Calculations on Ag4P2O7 [Cm] with DFT (r2SCAN) yield a cell volume per atom of 14.9 Å³/atom.

Calculations on MnSO4 [I41/a] with r2SCAN+U yield a cell volume per atom of 10.8 Å³/atom. Experimentally, MnSO4 (Cmcm) has a volume of 12.09 Å³/atom (diffraction).

Calculations on MnAl2O4 [I-4] with DFT (r2SCAN) yield a cell volume per atom of 12.5 Å³/atom.

Calculations on Cu3FeF6 [P-31m] with DFT (r2SCAN) yield a cell volume per atom of 12.9 Å³/atom.

Calculations on PbFeO2F [P4mm] with DFT-PBE yield a cell volume per atom of 14.8 Å³/atom.

With DFT-PBE, we obtain for Mn4B3 [C2/c] a cell volume per atom of 8.6 Å³/atom.

With DFT (r2SCAN), we obtain for CsAg2Sb2 [P4/mmm] a cell volume per atom of 31.7 Å³/atom.

With DFT (r2SCAN), we obtain for ordered Zr0.5Ti0.5Co [Fm-3m] a cell volume per atom of 15.0 Å³/atom.

Calculations on Ta2Ni2Os [P4/mmm] with DFT-PBE yield a cell volume per atom of 14.4 Å³/atom.

With r2SCANh, we obtain for FeO [R-3m] a cell volume per atom of 9.9 Å³/atom. As measured, it has a volume of 10.07 Å³/atom (8 K, diffraction).

Calculations on Tb2TmNbO7 [Cm] with DFT-PBE yield a cell volume per atom of 13.5 Å³/atom.

With r2SCAN+U, we obtain for CoF3 [Pnma] a cell volume per atom of 12.3 Å³/atom. In experiments on CoF3 (R-3c), the volume is 12.09 Å³/atom (diffraction).

Calculations on NaSc2O2N [P-3m1] with DFT (r2SCAN) yield a cell volume per atom of 11.6 Å³/atom.

Calculations on Sr2Hf2Ta2O11 [P21/m] with hybrid DFT (HSE06) yield a cell volume per atom of 12.6 Å³/atom.

With r2SCAN+rVV10, we obtain for TlWSe2Br [Pca21] a cell volume per atom of 25.1 Å³/atom.

Calculations on AgPbSeF [R-3m] with r2SCAN+rVV10 yield a cell volume per atom of 21.5 Å³/atom.